| formula | symmetry | measured | functional | result |
|---|---|---|---|---|
| NaCu$_3$Te$_2$ | R$\bar{3}$m | - | HSE06 | magnetic moment 0.0 μB per atom |
| Rb$_2$CdF$_4$ | I4/mmm | - | r2SCAN+rVV10 | bulk modulus 47 GPa |
| LuIrSe$_3$ | Pnma | - | r2SCAN | bulk modulus 90 GPa |
| UPdSn | P6$_3$/mmc | band gap = 0 eV (CaIn2 type, a metal, no gap) | r2SCAN | theoretical band gap 0.0 eV |
| YMgSi | P$\bar{6}$2m | - | r2SCAN | magnetic moment 0.3 μB per atom |
| GdMgAu$_2$ | P4/mmm | - | PBE | largest atomic moment 6.98 μB; magnetisation 0.97 T; size of the spin polarisation at Fermi level 9 %; lead of parallel spins over the best other order 0.3 meV per magnetic atom |
| KInSe2 | R-3m | KInSe2 (C2/c): volume = 31.17 Å³/atom (diffraction) | r2SCAN | volume 27 Å³ per atom |
| Mn$_3$TiO$_6$ | R3 | - | PBE | largest atomic moment 3.79 μB; magnetisation 0.00 T; lead of parallel spins over the best other order -122 meV per magnetic atom |